First-principles data

| compound | symmetry | system | theory | remark | result | experiment |
|---|---|---|---|---|---|---|
| Co1 Lu1 Rh1 | Imma | - | PET-OMat-S (machine-learned potential) | without LO-TO splitting | ω_max(Γ) 268 1/cm | - |
| stannite Cu2ZnGeS4 | - | at the lattice parameters of Cu2ZnSnS4 | HSEsol | - | calculated minimum vertical band gap 1.306 eV | unstrained Cu2ZnGeS4 (stannite, I-42m): band gap 2.25 eV (300 K, direct) |
| tetragonal perovskite BaTiO3 | - | +0.5% biaxial strain parallel to (100) | PBEsol | - | volume 13 Å³ per atom | unstrained BaTiO3 (P4mm): volume 12.81 Å³/atom (298 K, diffraction) |
| Al2 Fe1 La3 O9 | P4/mmm | - | r2SCAN | doubtful | largest local spin magnetic moment μ_spin 2.210 μB | - |
| Bi1 La2 | I4/mmm | +1.5% biaxial strain parallel to (001) | MACE-MPA-0 (machine-learned potential) | - | ΔE vs. the undeformed cell 3.766 meV per atom; half-trace of the in-plane stress tensor (compression negative) 1.131 GPa | - |
| Co3 Mo3 Nb2 | Amm2 | - | PET-OMat-S (machine-learned potential) | - | volume 15 Å³ per atom | - |
| Al1 Tl1 | Cmmm | - | PBEsol | - | volume 23 Å³ per atom | - |
| Cu1 Hg1 O2 | P3m1 | - | rSCAN | - | calculated band gap Eg 0.0 eV | - |
| γ-TiCu | P4/nmm | -0.8% strain applied along the [100] axis | SevenNet-l3i5 (machine-learned potential) | - | ΔE vs. the undeformed cell 0.162 meV per atom; applied uniaxial stress (σ > 0 for tension) -0.446 GPa | - |
| O4 Si1 Ti1 | Cmmm | at the lattice parameters of HfSiO4 | PBE | - | ⟨dNN⟩ 1.899 Å; average distance from the Ti site to its 6 nearest neighbors 2.022 Å | - |
| Cu2 Ga1 O4 Sc1 | P-31m | - | PBE | - | calculated density 5.205 g/cm3; ⟨dNN⟩ 1.909 Å; lattice constant a 5.422 Å; lattice parameter c 11.50 Å | - |
| AlNO4 | P63mc | - | PBE | - | electron effective mass 0.71 m0 | - |
| Au4 Cu3 Pd1 Sn4 | C2/m | - | PET-OMat-S (machine-learned potential) | - | lowest optical phonon frequency at Γ (imaginary shown as negative) 20.36 1/cm | - |
| spinel CoCr2O4 | Fd-3m | - | PBEsol | - | largest local spin magnetic moment μ_spin 2.829 μB | - |
| AuBi3 | P4/mmm | - | PBEsol | - | volume 30 Å³ per atom | - |
| Pd2 Si2 Th1 | I4/mmm | +0.8% biaxial strain parallel to (001) | r2SCAN | without LO-TO splitting | ω_max(Γ) 408 1/cm | - |